First-principles data

Crystal; Symmetry; System; Functional; Remark; Mean atomic volume [Å3/atom]; measured
C4GeSn5; I-4; -; PET-MAD-S 1.6 (machine-learned potential); -; 18.1; -
L12 GeMn3; -; biaxially strained by -2% in the (001) plane; HSE06; doubtful; 16.5; -
CdHgSe2; I-42d; -; WC; -; 28.9; -
AsPtRh; F-43m; -; vdW-DF3-opt1; -; 16.2; -
HfMo4Sc; F-43m; -; PBEsol; -; 17.6; -
As6GaIn5; P-4m2; -; PET-MAD-S 1.6 (machine-learned potential); -; 27.5; -
CGeSi6; P3m1; biaxially strained by +0.5% in the (0001) plane; PBEsol; -; 18.0; -
FeInLa2O6; R-3; -; r²SCAN; not the ground state; 13.1; -
1T-tantalum diselenide; P-3m1; uniaxially strained by -0.8% along [11-20]; r²SCAN+D3(BJ); -; 21.9; unstrained TaSe2 (P63/mmc): volume 21.67 Å³/atom (diffraction)
ThCr2Si2-type LaCo2Si2; I4/mmm; -; r²SCAN+rVV10; -; 15.9; volume 16.27 Å³/atom (diffraction)
HgMgS2SeZn; Pm; -; HSE06; -; 23.9; -
Cu4PSi; R-3m; -; r²SCAN; -; 13.6; -